According to r2SCAN+D3(BJ), MgCuZn2Se4 (I-42m) (remark: doubtful: it includes the strain energy of another functional's geometry) has a formation enthalpy of -0.74 eV atom⁻¹.
According to HSE12s, a GdAu2Si2(100) slab (I4/mmm) (4.2-Å-thick slab) has a calculated band gap Eg of 0.00 eV.
At the r2SCAN level, P_Ge in pyrochlore indium germanate (1 in every 8 substituted) shows a lattice parameter along the a axis of 9.726 Å, an average bond length at the dopant site (6 nearest neighbors) of 1.734 Å and a per-atom volume change ΔV/V0 of -0.363 %.
At the PBEsol level, V3SiGe5 (C2) shows a volume of 14.0 Å^3/atom.
At the r2SCAN+D3(BJ) level, a neutral Te vacancy (3-fold site) in InBi2Te4 (R-3m) (28-atom cell, from the pure elements) shows a defect formation enthalpy ΔHf of 1.36 eV.
According to LDA, In substituting for Pt in PtTe2 (P-3m1) (1 in 9) has a density of states within about 0.4 eV of the Fermi energy of 0.415 states/eV per atom.
According to HISS, an IrCo2NiGa4(11-20) slab (R-3m) (10.3-Å-thick slab) (remark: doubtful) has a vacuum work function of 4.74 eV.
According to MACE-MPA-0 (machine-learned potential), Mn_Rh^0 in ZrMnRh2 (Fm-3m) (32-atom cell, chemical potentials of the pure elements) has a defect formation enthalpy ΔHf of 1.65 eV.
According to optPBE-vdW, the (10-10) face of FeB2 (iron diboride) (P63/mmc) (9.6-Å-thick slab) has a density of states within about 0.2 eV of the Fermi energy of 0.397 states/eV per atom, a spin polarization near the Fermi level of -11.08 % and a maximum site-projected spin moment of 0.728 μ_B.
According to r2SCAN, a neutral Al-on-Nb antisite in TiNbCo5Al (Pmm2) (32-atom cell) (remark: doubtful) has an average nearest-neighbor outward relaxation at the defect site of -0.032 Å and a maximum host-atom displacement of 0.059 Å.
At the HSE06 level, a ullmannite-type IrSbS(001) slab (15.1-Å-thick slab) shows an average nearest-neighbor distance of 2.419 Å, a height difference between the highest and lowest nuclei in the film of 13.65 Å and a minimum nearest-neighbour distance of 2.243 Å.
According to r2SCAN, the (100) surface of La2FeAlO6 (I4/m) (5.4 Å film) (remark: not the ground state) has a calculated band gap Eg of 1.38 eV.
At the optPBE-vdW level, an Ir2AuZn3(101) slab (P4/mmm) (11.6-Å-thick slab) shows a vacuum work function of 4.61 eV.
At the r2SCAN+rVV10 level, a neutral Te-on-Co antisite (next to 2 Br and 4 Te) in Co2Te2ClBr (Pmm2) (24-atom cell) (remark: doubtful) shows a density of states within about 0.4 eV of the Fermi energy of 0.378 states/eV per atom and a net spin magnetic moment per cell of 1.502 μ_B.
At the HSE06 level, a sheet of TlI-type thallium bromide (layer count 2) shows a calculated band gap Eg of 3.26 eV. When bulk TlBr (Pm-3m) is measured, the band gap is 2.68 eV.
At the HSE06 level, Li2SrAsH (Cmcm) shows a calculated band gap Eg of 1.87 eV.